formula & symmetry & method & atomic volume [Å^3/atom] & measured \\
\hline
Mn3O4F & C2/c, monoclinic & r2SCAN+U & 11.1 & - \\
thiogallate-type CdAl2Se4 & - & DFT-r2SCAN & 26.1 & volume = 25.20 Å³/atom (diffraction) \\
Mg2NiO3 & Immm & r2SCAN+U & 9.2 & - \\
BaMg(CO3)2 & R-3m & DFT-HSE06 & 12.3 & volume = 12.21 Å³/atom (diffraction) \\
La5Pb3Sb & P63/mcm, hexagonal & DFT-r2SCAN & 34.3 & - \\
CsOsF6 & R-3, rhombohedral & DFT-r2SCAN & 17.8 & - \\
NaPb3 & I4/mmm & DFT-r2SCAN & 29.4 & NaPb3 (Pm-3m): volume = 29.13 Å³/atom (diffraction) \\
K3AlH6 & P21/c & DFT-PBE & 15.6 & - \\
Ca7Fe2O10 & P-1, triclinic & r2SCAN+U & 13.8 & - \\
NbReO4Cl4 & C2 & r2SCAN+rVV10 & 20.9 & - \\
OsAsTe & P21, monoclinic & DFT-r2SCAN & 20.1 & - \\
Ca2MgNi7B2 & R3m, rhombohedral & DFT-r2SCAN & 12.7 & - \\
K2NaNbO2(O2)2 & P21 & DFT-r2SCAN & 15.6 & - \\
Tl2HgSe4 & I-42d, tetragonal & r2SCAN+rVV10 & 31.7 & - \\
Li2CrO4 & I-42d & DFT-PBE & 12.0 & Li2CrO4 (R-3): volume = 12.68 Å³/atom (diffraction) \\
SnAs2O7 & P212121, orthorhombic & r2SCANh & 15.2 & - \\